Calculated properties

With PBE, we obtain for IrPt3Si4 [Pm] an average volume per atom of 15.1 Å³ per atom.
Calculations on NiAl [P-6m2] with r2SCAN yield an average volume per atom of 12.2 Å³ per atom. In the lab, NiAl (Pm-3m) shows a volume of 11.96 Å³/atom (diffraction).
With PBE+D3(BJ), we obtain for TiCl4 [P2/c] an average volume per atom of 24.6 Å³ per atom. In experiments on TiCl4 (P21/c), the volume is 29.62 Å³/atom (150 K, diffraction).
With LDA, we obtain for ordered TiNiGe0.5Si0.5 [P2_1/m] ((010) biaxial strain, ε = -1%) an average volume per atom of 12.6 Å³ per atom.